{"formula": "MgZn2(AsO4)2(011) surface", "sg": "No. 14", "xc": "DFT (r2SCAN)", "surface energy per unit area [J m⁻²]": 0.6}
{"formula": "Mn4Co5Ga", "sg": "No. 123", "xc": "r²SCAN+rVV10", "atomic volume [Å³ per atom]": 11}
{"formula": "Sr3ZnV12O32", "sg": "No. 8", "xc": "hybrid DFT (HSE06)", "E_form [eV/atom]": -2.6}
{"formula": "La3Pd4(41-50) surface", "sg": "No. 148", "xc": "DFT (r2SCAN)", "work function Φ [eV]": 3.0}
{"formula": "yttrium fluoroselenide", "sg": "No. 194", "xc": "PBEsol, at the ground state's structure", "estimated depth of the Ce³⁺ 5d level below the conduction band edge [eV]": 0.34}
{"formula": "Y5Fe2Te2", "sg": "No. 63", "xc": "r²SCAN+rVV10", "surface energy of the most stable facet and termination [J m⁻²]": 0.72, "work function of the most stable termination of the lowest-energy surface [eV]": 3.78}
{"formula": "Ba2InO3Cl", "sg": "No. 129", "xc": "DFT (r2SCAN)", "bulk modulus [GPa]": 72}
{"formula": "orthorhombic chromium vanadate", "xc": "hybrid DFT (HSE06)", "theoretical energy band gap [eV]": 3.9, "experiment": "optical gap = 2.62 eV (from a Tauc plot for direct transitions, at room temperature, by optical absorption, on a pressed polycrystalline pellet)"}
{"formula": "ScCd5", "sg": "No. 65", "xc": "DFT (r2SCAN)", "G-modulus [GPa]": 26, "Young's modulus (Y) [GPa]": 68}
{"formula": "V3W3Si2", "sg": "No. 155", "xc": "DFT (r2SCAN)", "atomic volume [Å³ per atom]": 14}
{"formula": "Ba3SrTa2O9(0001) surface", "sg": "No. 164", "case": "on: cation", "xc": "DFT (r2SCAN)", "Ead of NH3 on a metal(loid) cation [eV]": -0.87}
{"formula": "CoGa6Ge2", "sg": "No. 189", "xc": "DFT (r2SCAN)", "theoretical energy band gap [eV]": 0.0}